Computed values

r²SCAN gives baddeleyite-type hafnia (+3% strain along [001], no Poisson relaxation) a calculated band gap of 4.7 eV. In experiments on unstrained HfO2 (P21/c), the band gap is 5.9 eV.
TPSS predicts that Mg1 Pd3 Sc2 [P4/mmm, no. 123] has a calculated band gap of 0.0 eV.
HSE gives C2 Ga1 P1 Ta4 [P-6m2, no. 187] a calculated band gap of 0.0 eV.
DSH predicts that As1 O5 Ta1 [P4/nmm, no. 129] (uniaxial strain ∥ [110]: -3.6%) has a calculated band gap of 7.0 eV.
evGW0@r²SCAN gives Sc2 Se1 Te2 [Cc, no. 9] (shear strain of +3% between the [010] and [001] directions) a calculated band gap of 1.7 eV.
GGA-PBEsol gives Ge1 Re1 Sr1 [P4/nmm, no. 129] a calculated band gap of 0.0 eV.
HSE gives As1 Ca1 S1 Y1 [R3m, no. 160] (fixed CaYPS cell) a calculated band gap of 0.9 eV.
MS2 gives scheelite-type LuVO4 [I41/a] (+2.4% biaxial strain in the (110) plane) a calculated band gap of 2.7 eV. When unstrained LuVO4 (I41/amd) is measured, the band gap is 3.76 eV (optical absorption).
HSE12s predicts that Ba1 La1 O1 [P4/nmm, no. 129] has a calculated band gap of 0.0 eV.
HSE06+D3 gives boron trichloride [P6₃/m, no. 176] (at 3 GPa) a calculated band gap of 5.7 eV.
r²SCAN+rVV10 predicts that Bi2 Mg1 Sn1 [I-42d, no. 122] has a calculated band gap of 0.0 eV.
HISS gives Ca1 Ga2 Si2 [P6₃/mmc, no. 194] (fixed CaAl₂Si₂ cell) a calculated band gap of 0.0 eV.
HSE gives Ca1 Nb1 O3 [Imma, no. 74] a calculated band gap of 0.0 eV.
HISS predicts that Co2 Hf1 Si2 [I4/mmm, no. 139] has a calculated band gap of 0.0 eV.
r²SCAN gives Ir1 Mo2 Nb1 [P4₂/mmc, no. 131] a calculated band gap of 0.0 eV.
HSE predicts that Ag1 Al1 In1 Zr1 [Pmmm, no. 47] (fixed ZrZnInAl cell) has a calculated band gap of 0.0 eV.
GW (G₀W₀@HSE06) predicts that bismuth tungstate [Aea2, no. 41] (uniaxial strain ∥ [010]: -1.5%) has a calculated band gap of 3.7 eV.
DD-r²SCANH gives wurtzite boron nitride (uniaxial strain ∥ [11-20]: -1.2%) a calculated band gap of 7.3 eV. In experiments on unstrained BN (phase not stated), the band gap is 6.4 eV (300 K, indirect).
rVV10 predicts that SnC2N2O2 [P-1] has a calculated band gap of 2.9 eV.
GGA-PBEsol predicts that AuBiOTe [Cmme] has a calculated band gap of 0.0 eV.
HISS gives Al2 Cu2 S1 Se1 Te2 [P1, no. 1] a calculated band gap of 2.9 eV.
GGA-PBEsol predicts that MgBi4O8 [P-1] (+2% biaxial strain in the (001) plane, other dimensions held) has a calculated band gap of 0.6 eV.
HSE predicts that Ba5 O15 Ta4 [P-3m1, no. 164] (uniaxial strain ∥ [1-100]: -1.6%) has a calculated band gap of 4.7 eV. Experiment gives unstrained Ba5 O15 Ta4 (P-3m1) a band gap of 4.5 eV (powder, diffuse reflectance).
HSE predicts that As4 Ga3 In2 Sb1 [R3m, no. 160] (fixed In₂Ga₃P₄Sb cell) has a calculated band gap of 0.4 eV.